First-principles data

With vdW-DF-cx, we obtain for hexagonal SnTi2 (P6_3/mmc) a calculated energy band gap of 0.00 eV.
With DFT-HSE06, we obtain for orthorhombic Ag3KS2Se2Zr (Cmm2) a calculated energy band gap of 2.18 eV.
Calculations on tetragonal Cu4FeS5 (I-4) with PBEsol+DMFT yield a calculated energy band gap of 0.00 eV.
Experiment gives unstrained OSn (P4/nmm) a band gap of 0.7 eV (indirect, approximate). Calculations on α-OSn (uniaxially strained by -2.4% along [110]) with r2SCAN+D3(BJ) yield a calculated energy band gap of 0.00 eV.
With DD-PBE0, we obtain for rhombohedral Ba3OS4Si (R3m) (2 GPa) a calculated energy band gap of 4.45 eV.
Measurements on BaTiO3 (P4mm) find a band gap of 3.23 eV. With DD-RSH-CAM, we obtain for tetragonal BaTiO3 (P4mm) a calculated energy band gap of 4.40 eV.
In experiments on LiO3Ta (R3c), the band gap is 4.7 eV. Calculations on rhombohedral LiO3Ta (R-3c) with rVV10 yield a calculated energy band gap of 3.36 eV.
Calculations on trigonal Cl6CsInPb (P312) ((0001) biaxial strain, ε = -0.75%) with DFT-HSE06 yield a calculated energy band gap of 4.59 eV.
When unstrained BCr2 (Fddd) is measured, the band gap is 0 eV (a metal, no gap). Calculations on orthorhombic BCr2 (Fddd) (uniaxially strained by +4.5% along [100]) with AM05 yield a calculated energy band gap of 0.00 eV.
With DFT-HSE06, we obtain for rhombohedral MgNi4Sb2 (R-3m) (remark: doubtful: it relaxed to a cell whose proportions differ from the given one's by over 8%) a calculated energy band gap of 0.00 eV.
Calculations on trigonal Cr2N4NbW (P3m1) ((0001) biaxial strain, ε = +1.6%) with M06-SX yield a calculated energy band gap of 0.00 eV.
Calculations on monoclinic In3La2Se6Y (C2/m) with DFT (LDA) yield a calculated energy band gap of 0.93 eV.
With DFT-HSE06, we obtain for tetragonal BMoO4 (I-4) a calculated energy band gap of 2.11 eV.
Calculations on triclinic C32H34N2O2S2 (P-1) (3 GPa) with r2SCAN+rVV10 yield a calculated energy band gap of 0.76 eV.
Calculations on Sc5Sb4S (I4/m) with DFT-r2SCAN yield a calculated energy band gap of 0.00 eV.
With DFT (LDA), we obtain for cubic Mg2OSc6 (Fm-3m) (4.5 GPa) a calculated energy band gap of 0.00 eV.
In the lab, Pb0.8Sn0.2S (alloy, Pnma) shows a band gap of 1.22 eV (295 K, diffuse reflectance). Calculations on rhombohedral Pb4S5Sn (R-3m) with DFT-HSE06 yield a calculated energy band gap of 0.57 eV.
With PBEsol+DMFT, we obtain for Cu2Co2TeO6 (C2/m) a calculated energy band gap of 0.85 eV.
Calculations on Sc2ZrPd (P4/mmm) (-0.5% biaxial strain in the (001) plane) with DFT-PBEsol yield a calculated energy band gap of 0.00 eV.
With PBEsol0, we obtain for rhombohedral Sb2SiTe4 (R-3m) (R-3m ordered phase, 40% dissimilar pairs) a calculated energy band gap of 1.06 eV.
Calculations on tetragonal CuMgRbTe2 (I-4m2) with WC yield a calculated energy band gap of 1.44 eV.
In the lab, PbTe (Fm-3m) shows a band gap of 0.19 eV (rock salt, 4 K, earlier experiment). Calculations on rocksalt PbTe with DFT-r2SCAN yield a calculated energy band gap of 1.09 eV.
Calculations on tetragonal H7Rb3Si (P4/mbm) with DFT-PBEsol yield a calculated energy band gap of 2.58 eV.
Calculations on C7H6ClN3O4S2 (P1) (+0.5% biaxial strain in the (001) plane) with DD-r2SCANH yield a calculated energy band gap of 6.21 eV.
Calculations on cubic InPtTi6 (Pm-3) (3 GPa) with DFT-PBEsol yield a calculated energy band gap of 0.00 eV.
With DFT-r2SCAN, we obtain for tetragonal Au3Ba2GaIn4 (P-4m2) ((100) biaxial strain, ε = -1.5%) a calculated energy band gap of 0.00 eV.
With DFT-HSE06, we obtain for orthorhombic Br4CsCu2Tl (I222) (remark: doubtful: this method may have relaxed the cell to another structure than the given one) a calculated energy band gap of 4.17 eV.
Calculations on monoclinic As3Ga2K2 (P2_1/c) (uniaxially strained by +0.75% along [100]) with DFT-HSE06 yield a calculated energy band gap of 1.80 eV.
Experimentally, IrMo (Pmma) has a band gap of 0 eV (a metal, no gap). With DFT-r2SCAN, we obtain for cubic IrMo (Pm-3m) a calculated energy band gap of 0.00 eV.
Measurements on unstrained F2Mg (P42/mnm) find a band gap of 12.2 eV. Calculations on rutile F2Mg ((001) biaxial strain, ε = -3%) with DFT-r2SCAN yield a calculated energy band gap of 8.32 eV.
With HISS, we obtain for tetragonal AlPd2Y3 (P4/mmm) a calculated energy band gap of 0.00 eV.
When MoNiO4 (P2/c) is measured, the band gap is 1.7 eV (polycrystal, 295 K, optical reflectance edge). With M06-SX, we obtain for wolframite-type MoNiO4 a calculated energy band gap of 3.82 eV.